With HSEsol, we obtain for barium lutetium niobium oxide (Ba$_2$LuNbO$_6$) [No. 225] a theoretical minimum direct band gap of 4.333 eV.
Calculations on silver zirconium chromium fluoride (Ag$_2$Zr$_2$CrF$_{14}$) [No. 5] with DFT (r2SCAN) yield a magnetic moment per atom of 0.16 μB per atom.
With DFT (PBE), we obtain for LiTaO3 [P4/mbm] an E$_f$ of -2.64 eV per atom. Measurements on LiTaO3 (hexagonal, R3c) find a formation enthalpy of -1419.2 kJ/mol, or -2.9418 eV/atom (298 K).
Calculations on Hg$_2$BeS$_2$Se [No. 119] with DFT (PBEsol) yield an E$_f$ of -0.38 eV per atom.
With DFT (PBEsol), we obtain for GaAl$_7$As$_4$Sb$_4$ [No. 8] (+1.5% biaxial strain parallel to (100)) a m$_h$* (harmonic average over directions) of 0.174 m0, a ΔE vs. the undeformed cell of 4.737 meV/atom and an average in-plane stress (tensile positive) of 1.936 GPa.
Calculations on LiAlTe2 [I-42d] (on the lattice of LiGaTe2) with PET-OMat-S+D3(BJ) (machine-learned potential) (remark: without LO-TO splitting) yield a maximum zone-center phonon frequency (no LO-TO splitting) of 355 1/cm.
With DFT (PBE), we obtain for Mg$_4$STe$_3$ [No. 115] (+0.75% biaxial strain parallel to (001)) (remark: without LO-TO splitting) a maximum zone-center phonon frequency (no LO-TO splitting) of 301 1/cm.
Calculations on cadmium oxide (CdO) [No. 129] with rev-vdW-DF2 yield a volume of 14.0 A^3/atom. Experiment gives CdO (Fm-3m) a volume of 12.94 Å³/atom (diffraction).
With PBE+D3(BJ), we obtain for TiReS3Se [P3m1] (-2% biaxial strain in the (0001) plane) a volume of 17.6 A^3/atom.
With DFT (PBEsol), we obtain for SnGe$_3$Si$_2$As$_8$ [No. 6] a volume of 24.3 A^3/atom.
With DFT (PBEsol), we obtain for hafnium zirconium chromium nitride (HfZrCrN$_3$) [No. 107] (same cell size and shape as HfZrTiN$_3$) a magnetic moment per atom of 0.42 μB per atom.
Calculations on lanthanum lutetium yttrium oxide (LaLuY$_2$O$_6$) [No. 156] (-2.25% biaxial strain parallel to (0001)) with MACE-MPA-0 (machine-learned potential) yield a ΔE vs. the undeformed cell of 11.77 meV/atom and an average in-plane stress (tensile positive) of -6.122 GPa.